DFT results

- C in Fd-3m: HSE06 hybrid DFT computed VBM–CBM gap 5.34 eV [expt.: band gap 5.45 eV (diamond, undoped)]
- gallium(II) sulfide (GaS) in No. 166: HSE06+D3(BJ) computed VBM–CBM gap 2.42 eV [expt.: GaS (3-layer polytype, R-3m): band gap 2.55 eV (film, room-temperature photoluminescence)]
- ordered PbS0.8Te0.2 in No. 166, +2% equibiaxial strain in (11-20): PBE0 computed VBM–CBM gap 1.37 eV
- CaFe2O4-type strontium yttrium oxide: HSE06 hybrid DFT computed VBM–CBM gap 5.34 eV [expt.: band gap 6.1 eV (vacuum-ultraviolet reflectance)]
- CuHg2GaS4 in No. 121: r²SCAN0+SOC computed VBM–CBM gap 2.03 eV
- NiO2F2 in P-1: evGW@r²SCAN computed VBM–CBM gap 3.37 eV
- CaRu2Sb2 in No. 139: HSEsol computed VBM–CBM gap 0.00 eV
- HfTi4S3Se7 in No. 156, at the lattice parameters of HfSn4S3Se7: HSE06+D3(BJ) computed VBM–CBM gap 0.78 eV
- RuIn3 in No. 136: HSE06 hybrid DFT computed VBM–CBM gap 0.59 eV
- AgGaSiSe4 in No. 82: HSE06 hybrid DFT computed VBM–CBM gap 2.74 eV [expt.: AgGaSiSe4 (orthorhombic): band gap 2.63 eV]
- Ni2CuAl in Pmmm: LDA (VWN) computed VBM–CBM gap 0.00 eV
- Al3NP2 in No. 156: DFT-LDA (remark: doubtful: the gap is so narrow that the bands may be crossed or inverted) computed VBM–CBM gap 0.06 eV
- ordered Si0.25Ge0.75C in No. 215: B3LYP computed VBM–CBM gap 3.19 eV
- Zn3S2Se in No. 119: r2SCAN meta-GGA computed VBM–CBM gap 2.33 eV
- Nb2Ta4Mo3 in P-3m1: HSE06 hybrid DFT computed VBM–CBM gap 0.00 eV
- CsRbS in No. 166: HSE06 hybrid DFT computed VBM–CBM gap 2.88 eV
- LuNi4Ge in No. 216: DFT (PBEsol) computed VBM–CBM gap 0.00 eV
- ordered HgS0.25Te0.75 in No. 156: revPBE0 computed VBM–CBM gap 0.49 eV
- Ca2Rh3Ni in No. 166, +2% uniaxial strain parallel to [1-100]: WC computed VBM–CBM gap 0.00 eV
- Sc2Te3 in R-3c: HSE06 hybrid DFT computed VBM–CBM gap 1.04 eV
- SrSnS2 in No. 166: HSE06 hybrid DFT computed VBM–CBM gap 1.91 eV
- ZrIr2Li in No. 123, at the lattice parameters of ZrIr2Zn: LAK computed VBM–CBM gap 0.00 eV
- In2Ga2SSe3 in No. 6, -3% equibiaxial strain in (001): DD-r²SCANH computed VBM–CBM gap 2.41 eV
- Na4GaCl5 in No. 12: r²SCAN+rVV10 computed VBM–CBM gap 3.92 eV
- V2CuC in No. 160: r2SCAN meta-GGA computed VBM–CBM gap 0.00 eV
- NaAuBaTeSe in No. 3, ε = -2.4% along [010], all other strain components zero: HSE06 hybrid DFT computed VBM–CBM gap 2.72 eV
- LiPtGa in No. 194: HSE06 hybrid DFT computed VBM–CBM gap 0.00 eV
- SnI3 in C2/m: rVV10 computed VBM–CBM gap 1.03 eV
- strontium peroxide (SrO2) in No. 15: HSE06 hybrid DFT computed VBM–CBM gap 4.99 eV
- MgAg2SnSe4 in I-4: HSE06 hybrid DFT computed VBM–CBM gap 1.19 eV
- Na3Ba2CaP2Sb in No. 38: AM05 computed VBM–CBM gap 0.94 eV
- PdPtZn10 in No. 12: r2SCAN meta-GGA computed VBM–CBM gap 0.00 eV